Simulation summary

AlGaRu2 (space group P4/mmm) by vdW-DF-cx (remark: without LO-TO splitting) => highest-frequency Γ mode without LO–TO splitting 327 cm⁻¹
Zn4S3O (space group P63mc) by DFT (LDA) (remark: doubtful: it includes the strain energy of another functional's geometry) => energy relative to the composition-weighted average of ZnO and ZnS in their P63mc forms 46.62 meV/atom
Cd2MgS3 (space group P3m1), under biaxial strain of -3% in the (0001) plane by HISS => theoretical lowest direct band-gap energy E_dir 2.886 eV
PdTa3 (space group Pm-3n) by DFT-HSE06 (remark: doubtful: the k-mesh, or the interpolation on it, may be too coarse; without LO-TO splitting) => highest-frequency Γ mode without LO–TO splitting 268 cm⁻¹
GaCoRuTi (space group F-43m), under an applied pressure of 8 GPa by DFT (LDA) => average DOS within approximately ±0.2 eV of the Fermi level 0.124 states/eV per atom
RbHS (space group Cmcm), under biaxial strain of -2% in the (001) plane by r2SCAN+D3(BJ) => static dielectric constant ε0 5.4
KLi2P (space group Fm-3m) by DFT-r2SCAN => theoretical bandgap energy 2.48 eV
ZnCdSe2 (space group P3m1) by DFT-r2SCAN => theoretical bandgap energy 1.19 eV; vs observed: ZnCdSe2 (alloy, F-43m): band gap = 2.1 eV (experimental value quoted from Adachi's 2009 compilation)